First-principles data

zinc-blende magnesium telluride, neutral Cu_i, periodic cell with 32 atoms / WC / largest spin moment on one atom 0.164 μB
InAlP2 in P-4m2, neutral P vacancy (next to 4 Al), 32-atom cell / GGA-PBEsol / largest spin moment on one atom 0.043 μB
vanadium(IV) selenide, isolated sheet, biaxially strained in-plane by +1.5% / HSE06 (remark: not the ground state) / largest spin moment on one atom 1.330 μB
copper chromium disulfide in R3m, +3% biaxial strain in the (0001) plane / LDA / largest spin moment on one atom 2.798 μB [experiment: unstrained CuCrS2 (R3m): ordered moment 2.37 μB (for Cr, by neutron diffraction)]
RbMo3Te3 in P63/m, Ba substituting for Rb, 1 in 4 / HSE06 / largest spin moment on one atom 0.221 μB
Co5 F5 Na1 O3 in Cm / GGA-PBE (remark: not the ground state) / largest spin moment on one atom 2.479 μB
gold, slab cut parallel to the (111) plane, approximately 9 Å thick, with Mo on the outermost Au sites / revPBE / largest spin moment on one atom 0.000 μB
NiCu in P4/nmm, neutral Cu-on-Ni antisite, 32-atom cell / GGA-PBEsol / largest spin moment on one atom 0.385 μB
Ga1 In1 S3 in R3c, neutral Va_Ga, periodic cell with 40 atoms / r²SCAN / largest spin moment on one atom 0.208 μB
Ag5 Eu1 in P6/mmm / GGA-PBE / largest spin moment on one atom 6.782 μB
silver chromium diselenide in R3m / GGA-PBEsol / largest spin moment on one atom 3.205 μB [experiment: ordered moment 2.53 μB (hexagonal delafossite-type, polar R3m, for Cr, 1.5 K, neutron powder diffraction)]
zinc-blende AlP in F-43m, neutral Al-on-P antisite, 32-atom cell / GGA-PBEsol / largest spin moment on one atom 0.256 μB
rutile manganous fluoride, (001)-oriented surface, 5.0 Å thick film / PBEsol+U (remark: not the ground state) / largest spin moment on one atom 4.775 μB
spherocobaltite (cobaltous carbonate) / vdW-DF-C09 / largest spin moment on one atom 2.544 μB
Mn1 P2 Se6 Sn1, isolated sheet / GGA-PBE / largest spin moment on one atom 4.032 μB
H8 Li3 N4 Na1 in I-4, neutral Va_H (site 2 of 2), periodic cell with 32 atoms / GGA-PBEsol (remark: doubtful) / largest spin moment on one atom 0.233 μB
B4 C2 Nd1 in P4/mmm / LDA / largest spin moment on one atom 3.101 μB
Mn1 S2 Zn1 in P3m1 / GGA-PBE / largest spin moment on one atom 4.165 μB
Ge3 N8 Si3 in R-3m, neutral Va_Ge (4-fold site), periodic cell with 28 atoms / GGA-PBE (remark: doubtful) / largest spin moment on one atom 0.229 μB
Gd1 In1 N2 in R-3m / GGA-PBE / largest spin moment on one atom 6.754 μB / hole mass (harmonic mean over directions) 0.606 m_e
Fe1 I6 Ti1 in R3, isolated sheet, 2 ML / LDA / largest spin moment on one atom 3.348 μB
C2 Si1 Ti1 in R3m, B_C (next to 1 Si and 3 Ti), 1 out of 14 / r²SCAN / largest spin moment on one atom 0.258 μB
hexagonal perovskite rubidium nickel trichloride / LDA (remark: not the ground state) / largest spin moment on one atom 1.402 μB [experiment: ordered moment 1.2 μB (for Ni, neutron diffraction)]
Sr2TiMnO6 in P4/mmm / rSCAN / largest spin moment on one atom 2.708 μB
P2-sodium cobalt oxide, Mn_Co, 1 out of 8 / GGA-PBE / largest spin moment on one atom 2.311 μB
trinickel tellurate in R3 / GGA-PBE / largest spin moment on one atom 1.577 μB [experiment: ordered moment 2.03 μB (for Ni, neutron powder diffraction)]
CuIn2O4 in Fd-3m / HSEsol / largest spin moment on one atom 0.808 μB
Mg2SSe in I-4m2, P substituting for S, 1 in 8 / GGA-PBE / largest spin moment on one atom 0.279 μB
rokühnite (H4FeO2Cl2), (110)-oriented surface, 11.5 Å thick film / GGA-PBE / largest spin moment on one atom 3.569 μB
K3 Nb2 O9 Ta1 in Amm2, neutral Va_Nb, periodic cell with 30 atoms / r²SCAN / largest spin moment on one atom 0.683 μB
chromium sesquioxide in R-3c / LDA / largest spin moment on one atom 2.433 μB [experiment: ordered moment 2.76 μB (corundum, for Cr, extrapolated to 0 K)]
diamond cubic elemental silicon, neutral Si_i, periodic cell with 54 atoms / LDA / largest spin moment on one atom 0.000 μB